{"formula": "Ge2Si", "sg": "I4/mmm, no. 139", "xc": "GFN1-xTB (tight binding)", "calculated band gap [eV]": 0.0}
{"formula": "TiHf2NbO8", "sg": "Cmm2, no. 35", "case": "+1.5% shear deformation between [001] and [100]", "xc": "DFT-LDA", "calculated band gap [eV]": 0.0}
{"formula": "Ba3SnTi2O9", "sg": "P4/mmm, no. 123", "xc": "PBE0", "calculated band gap [eV]": 3.8}
{"formula": "SnGeO2", "sg": "P4/nmm, no. 129", "case": "+0.75% (001) biaxial strain", "xc": "mBJ", "calculated band gap [eV]": 1.5}
{"formula": "GaSc3N4", "sg": "P-43m, no. 215", "xc": "PBE0", "calculated band gap [eV]": 4.1}
{"formula": "Zr2N2O", "sg": "I4/mmm, no. 139", "xc": "HSE06@PBE", "calculated band gap [eV]": 2.9}
{"formula": "CuGaI4", "sg": "P2/m, no. 10", "xc": "PBE+D3(BJ)", "calculated band gap [eV]": 0.0}
{"formula": "CsCdCl3", "sg": "Pm-3m, no. 221", "case": "using the CsCdBr3 cell parameters", "experiment": "unstrained CsCdCl3 (P63/mmc): optical gap = 4.75 eV (optical absorption)", "xc": "r2SCAN meta-GGA", "calculated band gap [eV]": 2.0}